{"formula": "Ni2GeSi", "sg": "Pmn21", "xc": "MACE-MPA-0 (machine-learned potential)", "remark": "without LO-TO splitting", "maximum zone-center phonon frequency (no LO-TO splitting) [cm-1]": 355}
{"formula": "CaMgGe2Si2", "sg": "R3m", "xc": "PET-OMat-S (machine-learned potential)", "remark": "without LO-TO splitting", "maximum zone-center phonon frequency (no LO-TO splitting) [cm-1]": 398}
{"formula": "HfTi2N3", "sg": "I4/mmm", "xc": "PET-OMat-S (machine-learned potential)", "remark": "without LO-TO splitting", "maximum zone-center phonon frequency (no LO-TO splitting) [cm-1]": 587}
{"formula": "CoCu3", "sg": "Fm-3m", "xc": "EAM (force field)", "remark": "without LO-TO splitting", "maximum zone-center phonon frequency (no LO-TO splitting) [cm-1]": 238}
{"formula": "Li3LaCSe", "sg": "P3m1", "xc": "PBE", "remark": "without LO-TO splitting", "maximum zone-center phonon frequency (no LO-TO splitting) [cm-1]": 498}
{"formula": "BaSrHf2O6", "sg": "I-42m", "xc": "MACE-MPA-0 (machine-learned potential)", "remark": "without LO-TO splitting", "maximum zone-center phonon frequency (no LO-TO splitting) [cm-1]": 769}
{"formula": "Ga3PAsSb", "sg": "P3m1", "xc": "PET-MAD-S 1.6+D3(BJ) (machine-learned potential)", "remark": "without LO-TO splitting", "maximum zone-center phonon frequency (no LO-TO splitting) [cm-1]": 348}
{"formula": "BeGeAs2", "sg": "R3m", "xc": "RPBE", "remark": "doubtful; without LO-TO splitting", "maximum zone-center phonon frequency (no LO-TO splitting) [cm-1]": 754}
{"formula": "CoAgCu", "sg": "I4mm", "xc": "MACE-MPA-0 (machine-learned potential)", "remark": "without LO-TO splitting", "maximum zone-center phonon frequency (no LO-TO splitting) [cm-1]": 198}
{"formula": "HfZr2CN2", "sg": "I4mm", "xc": "SevenNet-0 (machine-learned potential)", "remark": "without LO-TO splitting", "maximum zone-center phonon frequency (no LO-TO splitting) [cm-1]": 573}
{"formula": "In2TeSe", "sg": "R3m", "xc": "MACE-MPA-0+D3(BJ) (machine-learned potential)", "remark": "without LO-TO splitting", "maximum zone-center phonon frequency (no LO-TO splitting) [cm-1]": 202}
{"formula": "TiWO5", "sg": "Pmn21", "xc": "PET-OMAD-S (machine-learned potential)", "remark": "without LO-TO splitting", "maximum zone-center phonon frequency (no LO-TO splitting) [cm-1]": 976}
{"formula": "YbZrSi2", "sg": "Amm2", "xc": "MACE-MPA-0 (machine-learned potential)", "remark": "without LO-TO splitting", "maximum zone-center phonon frequency (no LO-TO splitting) [cm-1]": 353}
{"formula": "ScTaC2", "sg": "R-3m", "xc": "PBEsol", "remark": "without LO-TO splitting", "maximum zone-center phonon frequency (no LO-TO splitting) [cm-1]": 717}
{"formula": "Cs2TiCl3Br3", "sg": "R3m", "xc": "r²SCAN+rVV10", "remark": "without LO-TO splitting", "maximum zone-center phonon frequency (no LO-TO splitting) [cm-1]": 319}
{"formula": "Ru2GeSi", "sg": "P21", "xc": "PBE", "remark": "without LO-TO splitting", "maximum zone-center phonon frequency (no LO-TO splitting) [cm-1]": 413}
{"formula": "NbW2Mo3", "sg": "Cmm2", "xc": "PET-OMat-S (machine-learned potential)", "remark": "without LO-TO splitting", "maximum zone-center phonon frequency (no LO-TO splitting) [cm-1]": 247}
{"formula": "TiW4", "sg": "R-3m", "xc": "EAM (force field)", "remark": "without LO-TO splitting", "maximum zone-center phonon frequency (no LO-TO splitting) [cm-1]": 303}
{"formula": "Al4N3F3", "sg": "C2", "xc": "PBEsol", "remark": "without LO-TO splitting", "maximum zone-center phonon frequency (no LO-TO splitting) [cm-1]": 827}
{"formula": "MnAuZn2", "sg": "P4/mmm", "xc": "PBEsol", "remark": "without LO-TO splitting", "maximum zone-center phonon frequency (no LO-TO splitting) [cm-1]": 238}
{"formula": "In2AlAs2Sb", "sg": "P3m1", "xc": "MACE-MPA-0 (machine-learned potential)", "remark": "without LO-TO splitting", "maximum zone-center phonon frequency (no LO-TO splitting) [cm-1]": 330}
{"formula": "PtS2", "sg": "P-3m1", "xc": "PET-OMat-S+D3(BJ) (machine-learned potential)", "remark": "without LO-TO splitting", "maximum zone-center phonon frequency (no LO-TO splitting) [cm-1]": 340, "measured": "PtS2 (P-3m1): highest zone-centre phonon 343 cm⁻¹ (film, Raman)"}
{"formula": "BaCa5", "sg": "C2/m", "xc": "SevenNet-l3i5 (machine-learned potential)", "remark": "without LO-TO splitting", "maximum zone-center phonon frequency (no LO-TO splitting) [cm-1]": 138}
{"formula": "AgCu2Al3", "sg": "C2", "xc": "PET-OMat-S (machine-learned potential)", "remark": "without LO-TO splitting", "maximum zone-center phonon frequency (no LO-TO splitting) [cm-1]": 339}